[PBE0] Ge3N4 [I-43d], Hf substituting for Ge, 1 in 12: theoretical largest spacing between adjacent energy levels near the Fermi level = 3.855 eV, theoretical ε(lowest unoccupied) − ε(highest occupied) = 3.855 eV
[LAK] Cd₃SeTe₂(010) surface [No. 44], 6.7-Å-thick slab: VBM depth below vacuum = 5.62 eV
[PBE] ordered ZnTe₀.₂₅Se₀.₇₅ [No. 215]: formation energy from the elements = -0.63 eV/atom
[PBEsol] Ag₂Al₅Cu₂Ni(010) surface [No. 8], 8.2-Å-thick slab (remark: doubtful): D(E) averaged from about 0.2 eV below to about 0.2 eV above E_F = 0.331 states/eV per atom
[PBEsol] AsMnS₃, 2D form (remark: not the ground state): E_vac − E_F = 5.15 eV
[PBEsol] MgZn3O4 [Pm-3m], neutral O vacancy (next to 2 Mg and 4 Zn), 32-atom cell: average outward displacement of the defect's nearest neighbors = -0.056 Å, maximum host-atom displacement = 0.131 Å
[HSE06] BiI₂S₂Sb [No. 26], tin substituting for bismuth, 1/4 substitution (remark: doubtful): total magnetic moment per cell = 0.000 Bohr magnetons, maximum local spin moment = 0.000 Bohr magnetons
[r2SCAN+rVV10] ordered Mg₀.₅Hg₀.₅Se [No. 160], arsenic substituting for selenium (next to 1 Hg and 3 Mg), with 25% arsenic (remark: doubtful): total magnetic moment per cell = 0.107 Bohr magnetons, maximum local spin moment = 0.049 Bohr magnetons
[PET-OMat-S (machine-learned potential)] C₂Hf₂N₃Nb₂Ti [No. 44]: G_VRH = 144.9 GPa, E_Hill = 365.6 GPa, frequency of the highest optical mode at Γ in the computed cell = 653.1 cm^-1, mixing enthalpy with respect to Imm2 Ti₃Nb₂C₂N₃ and Imm2 Hf₃Nb₂C₂N₃ = 2.764 meV atom⁻¹, Poisson's ratio (Hill) = 0.262, longitudinal sound velocity v_l (polycrystalline) = 6.822 km/s
[rSCAN] Mo₃Te₃Tl(0001) surface [No. 176], 9.2-Å-thick slab: VBM depth below vacuum = 4.63 eV
[PBE] corundum-type indium sulfide(0001) surface, 11.9-Å-thick slab: theoretical bandgap energy = 0.92 eV [experiment: bulk In2S3 (I41/amd): band gap 2.12 eV (powder, optical characterisation)]
[PBEsol] C₅HfTa₂V₂(010) surface [No. 44], 8.8-Å-thick slab (remark: doubtful: it includes the strain energy of another functional's geometry): specific surface energy = 1.62 J m-2
[r2SCAN+rVV10] NRuW(100) surface [No. 129], 7.0-Å-thick slab: D(E) averaged from about 0.2 eV below to about 0.2 eV above E_F = 0.613 states/eV per atom
[r2SCAN] β-AuTi₃ [No. 223], neutral titanium vacancy, 32-atom supercell: average outward displacement of the defect's nearest neighbors = -0.023 Å, maximum host-atom displacement = 0.247 Å
[SevenNet-l3i5 (machine-learned potential)] TiO2(B) [C2/m], (100) surface, 11.6 Å film (remark: doubtful: a label or description may not fit the structure that was computed): specific surface energy = 1.27 J m-2 [experiment: TiO2 (rutile, P42/mnm): mean surface energy 2.2 J/m² (anhydrous surface)]
[LDA] thortveitite (scandium disilicate) [No. 12], (110) surface, 10.1-Å-thick slab: electron affinity (EA) = 3.28 eV
[HSE06@PBE] Be₃SSe₂TeZn(010) surface [No. 8], 7.6-Å-thick slab: electron affinity (EA) = 3.82 eV
[GFN1-xTB (tight binding)] 3C-SiC [F-43m]: Debye temperature Θ_D from the average sound velocity = 1002 K [experiment: Debye temperature 1200 K (3C, quoted as acoustic-phonon Debye temperature, approximate)]
[r2SCAN] In₄MgO₈Zn [No. 216]: mass density = 6.303 g cm⁻³, nearest-neighbor distance averaged over all atoms = 2.071 Å, length of lattice vector a = 8.935 Å, average distance from Mg to its 4 nearest neighbors = 2.029 Å, average distance from Zn to its 4 nearest neighbors = 2.027 Å
[LDA] Ge2Bi3SbTe8 [Pm], sheet, 2 layers: electron affinity (EA) = 4.53 eV
[PBE] GeSi3 [Cmcm], (001) surface, 7.8 Å film, hydrogen-capped: theoretical lowest direct bandgap = 1.243 eV
[LDA] Ge₄SSe₂Te [No. 6], aluminum substituting for germanium (site 2 of 4), 1/16 substitution (remark: doubtful): total magnetic moment per cell = 0.108 Bohr magnetons, maximum local spin moment = 0.009 Bohr magnetons
[PET-OMAD-S (machine-learned potential)] ordered RuGe₀.₅Si₀.₅ [No. 31] (remark: without LO-TO splitting): ω_max(Γ) = 398 cm^-1
[PBEsol] Al4PAs2Sb [Cm]: atomic volume = 23.7 Å^3/atom